{"compound": "Sr8Mn8O21", "space_group": "Pmm2", "method": "r2SCAN+U", "formation enthalpy [eV atom⁻¹]": -2.5}
{"compound": "Ir2BeSi", "space_group": "Fm-3m", "method": "r²SCAN", "formation enthalpy [eV atom⁻¹]": -0.7}
{"compound": "NdEuNi3As4", "space_group": "P4mm", "method": "r²SCAN", "formation enthalpy [eV atom⁻¹]": -0.9}
{"compound": "CdCl2", "space_group": "R-3m", "method": "r2SCAN+D4", "formation enthalpy [eV atom⁻¹]": -1.4, "experiment": "formation enthalpy = -391.5 kJ/mol, or -1.353 eV/atom (C19, 298.15 K)"}
{"compound": "BaAs4O6Te", "space_group": "P6/mmm", "method": "vdW-DF3-opt2", "formation enthalpy [eV atom⁻¹]": -1.5}
{"compound": "LaSm3Bi8O18", "space_group": "Cm", "method": "r²SCAN", "formation enthalpy [eV atom⁻¹]": -2.1}
{"compound": "LaAl11SiO17N2", "space_group": "Cmc2_1", "method": "r²SCAN", "formation enthalpy [eV atom⁻¹]": -3.1}
{"compound": "ZrNi2Cu2Al8", "space_group": "Fmmm", "method": "r²SCAN", "formation enthalpy [eV atom⁻¹]": -0.5}
{"compound": "SnBO3", "space_group": "R-3", "method": "r²SCAN", "formation enthalpy [eV atom⁻¹]": -2.1}
{"compound": "BaY2Se4", "space_group": "Pnma", "method": "r2SCAN+rVV10", "formation enthalpy [eV atom⁻¹]": -2.3}
{"compound": "PbHfO4", "space_group": "P2/c", "method": "r2SCAN+rVV10", "formation enthalpy [eV atom⁻¹]": -2.4}
{"compound": "BaAuGe", "space_group": "P63/mmc", "method": "r²SCAN", "formation enthalpy [eV atom⁻¹]": -0.7}
{"compound": "Zn4P6N12Te", "space_group": "I-43m", "method": "r²SCAN", "formation enthalpy [eV atom⁻¹]": -0.7}
{"compound": "YIr2Si2", "space_group": "Pnma", "system": "spin polarization neglected", "method": "r²SCAN", "formation enthalpy [eV atom⁻¹]": -1.1}
{"compound": "Nb10Ge7", "space_group": "P-31m", "method": "r²SCAN", "formation enthalpy [eV atom⁻¹]": -0.5}
{"compound": "Li2MgTi2N4", "space_group": "P-4m2", "method": "r²SCAN", "formation enthalpy [eV atom⁻¹]": -1.2}
{"compound": "ilmenite-type TlSbO3", "method": "r2SCAN+rVV10", "formation enthalpy [eV atom⁻¹]": -1.4}
{"compound": "In2AlTeI3", "space_group": "P21", "method": "r2SCAN+rVV10", "formation enthalpy [eV atom⁻¹]": -0.5}
{"compound": "SmAlO3", "space_group": "Imma", "method": "r²SCAN", "formation enthalpy [eV atom⁻¹]": -3.6, "experiment": "SmAlO3 (perovskite, Pnma): formation enthalpy = -1790 kJ/mol (298 K)"}
{"compound": "PbGe(BO3)2", "space_group": "R-3", "method": "r²SCAN", "formation enthalpy [eV atom⁻¹]": -2.1}
{"compound": "Y2Sn", "space_group": "P63/mmc", "method": "r²SCAN", "formation enthalpy [eV atom⁻¹]": -0.7}
{"compound": "MoO2Cl2", "space_group": "Fmm2", "method": "r²SCAN", "formation enthalpy [eV atom⁻¹]": -1.6, "experiment": "MoO2Cl2 (phase not stated): formation enthalpy = -171.4 kcal/mol, or -1.487 eV/atom (298 K)"}
{"compound": "Rh3TlB2", "space_group": "R3m", "method": "r2SCAN+rVV10", "formation enthalpy [eV atom⁻¹]": -0.3}
{"compound": "TaSiAs", "space_group": "P4/nmm", "method": "r2SCAN+rVV10", "formation enthalpy [eV atom⁻¹]": -0.6}
{"compound": "CsICl2", "space_group": "R-3m", "method": "r2SCAN+rVV10", "formation enthalpy [eV atom⁻¹]": -1.4, "experiment": "formation enthalpy = -511 kJ/mol (powder, reaction calorimetry with aqueous silver nitrate)"}
{"compound": "ScO(OH)", "space_group": "Cmc2_1", "method": "r2SCAN+rVV10", "formation enthalpy [eV atom⁻¹]": -2.8, "experiment": "ScO(OH) (orthorhombic): formation enthalpy = -1093.3 kJ/mol (298 K)"}
{"compound": "CaZn2P2", "space_group": "P-3m1", "method": "r2SCAN+rVV10", "formation enthalpy [eV atom⁻¹]": -0.8}
{"compound": "tetragonal scheelite BiVO4", "space_group": "I4_1/a", "method": "r²SCAN", "formation enthalpy [eV atom⁻¹]": -2.1}
{"compound": "NaBaH3", "space_group": "R-3c", "method": "r²SCAN", "formation enthalpy [eV atom⁻¹]": -0.5}
{"compound": "MgZrTeO6", "space_group": "P312", "method": "r²SCAN", "formation enthalpy [eV atom⁻¹]": -2.3}
{"compound": "CsSrF3", "space_group": "Pm-3m", "method": "r²SCAN", "formation enthalpy [eV atom⁻¹]": -3.7}
{"compound": "ZnBeS2", "space_group": "P3m1", "method": "r2SCAN+rVV10", "formation enthalpy [eV atom⁻¹]": -1.1}